Simulation summary

When Bi4Ti3O12 in Aea2 is calculated with r2SCAN meta-GGA, the mean Bader basin volume (Bi) is 18.4 Å³, the mean Bader basin volume (Ti) is 7.0 Å³ and the mean Bader basin volume (O) is 12.9 Å³.
We ran r2SCAN meta-GGA on BaIr4In2Sn4 in I-42m and found that its electrons per atom (filled shells, In 5p) is 2.0, its band centre from the valence band top (filled shells, In 5p) is -3.27 eV, its electrons per atom (filled shells, Sn 5s) is 1.4, its band centre from the valence band top (filled shells, Sn 5s) is -7.44 eV, its electrons per atom (filled shells, Sn 5p) is 2.6 and its band centre from the valence band top (filled shells, Sn 5p) is -3.09 eV.
When Ca2ScZrO6 in P2_1/c is calculated with r2SCAN meta-GGA, the mean Bader basin volume (Ca) is 11.8 Å³, the mean Bader basin volume (Sc) is 8.3 Å³, the mean Bader basin volume (Zr) is 9.9 Å³ and the mean Bader basin volume (O) is 14.3 Å³.
When Rb2B10O14(OH)4·H2O in P-1 is calculated with r2SCAN meta-GGA, the electron density of states mass is 0.57 m_e, the effective density of conduction states at 300 K is 1.1e+19 per cm³, the distance to the next conduction band is 0.77 eV, the hole mass is 13 m_e, the hole density of states mass is 9.1 m_e and the effective density of valence states at 300 K is 6.8e+20 per cm³.
When K3Sc3NpTe8 in R-3m is calculated with r2SCAN+rVV10, the electrons per atom (filled shells, Te 5s) is 1.8, the band centre from the valence band top (filled shells, Te 5s) is -10.31 eV, the electrons per atom (filled shells, Te 5p) is 4.7 and the band centre from the valence band top (filled shells, Te 5p) is -1.89 eV.
We ran r2SCAN meta-GGA on La5Sn2Si2 in Cmce and found that its states at the Fermi level per eV per atom of its element (La 5d) is 0.46, its states at the Fermi level per eV per atom of its element (La 4f) is 0.036, its states at the Fermi level per eV per atom of its element (Sn 5s) is 0.006, its states at the Fermi level per eV per atom of its element (Sn 5p) is 0.12 and its states at the Fermi level per eV per atom of its element (Si 3p) is 0.065.
We ran r2SCAN meta-GGA on Ba8PdAu2 in C2/m and found that its states at the Fermi level per eV per atom of its element (Ba 5d) is 1.07, its states at the Fermi level per eV per atom of its element (Pd 4d) is 0.053 and its states at the Fermi level per eV per atom of its element (Au 5d) is 0.035.
When PrCoIn5 in P4/mmm is calculated with r2SCAN meta-GGA, the net moment without 4f moments is 0.00 μB per formula unit.
We ran r2SCAN meta-GGA on PdCu4Au5 in P4/mmm and found that its mean interband ε2 from 800 to 2500 nm is 20.
When Rb3K2CuSb2 in R-3m is calculated with r2SCAN+rVV10, the nearest neighbours (Cu–Sb) is 2.48 Å, the nearest neighbours (Rb–Cu) is 3.55 Å, the nearest neighbours (K–Sb) is 3.57 Å and the nearest neighbours (Rb–K) is 3.74 Å.
When NbMoSn4 in I4/mcm is calculated with r2SCAN meta-GGA, the largest spin moment within a sphere is 0.69 μB and the best other order less best altermagnet is -36 meV per magnetic atom.
We ran r2SCAN meta-GGA on Ru2TaIn in Fm-3m and found that its shear modulus is 124 GPa, its Young's modulus is 317 GPa, its Poisson ratio is 0.28, its density is 13 g/cm³, its hydrostatic bulk modulus is 242 GPa and its universal anisotropy index is 0.02.
When Co2Pt7 in Fmmm is calculated with r2SCAN meta-GGA, the log moment slope with log volume is -0.54 and the hydrostatic bulk modulus is 237 GPa.
We ran r2SCAN meta-GGA on LaIr2Ge2 in I4/mmm and found that its theoretical band gap with spin-orbit coupling is 0.00 eV. In the lab, LaIr2Ge2 (P4/nmm) shows a band gap of 0 eV (a metal, no gap).
We ran r2SCAN meta-GGA on PtSnSb in P2/m and found that its absorption of a small sphere in water (400 to 700 nm) is 12 μm²/μm³ and its absorption of a small sphere in water (700 to 1350 nm) is 6.1 μm²/μm³.
When Mo2SiP in Imm2 is calculated with r2SCAN meta-GGA, the mean Bader charge (Mo) is 0.51 e, the mean Bader charge (Si) is -0.18 e and the mean Bader charge (P) is -0.84 e.
We ran r2SCAN+rVV10 on C13H10FNO4S in Pc and found that its energy above hull is 367 meV/atom, its cohesive energy is 5.01 eV/atom and its density is 1.66 g/cm³.
We ran r2SCAN meta-GGA on Ba4Sr5 in P6_3/mcm and found that its states at the Fermi level is 0.75 per eV per atom.
When PrMoO4Cl in P2_1/c is calculated with r2SCAN meta-GGA, the mean Bader charge (Pr) is 2.31 e, the mean Bader charge (Mo) is 2.80 e, the mean Bader charge (O) is -1.09 e and the mean Bader charge (Cl) is -0.76 e.
When Lu4O4Se3 in Amm2 is calculated with HSE06 hybrid DFT, the theoretical band gap is 1.80 eV.
When Tl2TbBiS4 in P2/m is calculated with r2SCAN+rVV10, the formation energy is -1.12 eV per atom.
When nickel orthotellurate in R-3 is calculated with HSE06 hybrid DFT, the theoretical band gap is 3.77 eV. In experiments on Ni3TeO6 (R3), the optical gap is 2.6 eV (roughly, the onset of strong interband transitions, at 4.2 and 300 K, from optical transmittance, on a single crystal).
When YIrPtGe2 in P4/nmm is calculated with r2SCAN meta-GGA, the bulk modulus is 160 GPa.
When Sr6Si5N2 in Pmmn is calculated with HSE06 hybrid DFT, the theoretical band gap is 0.00 eV.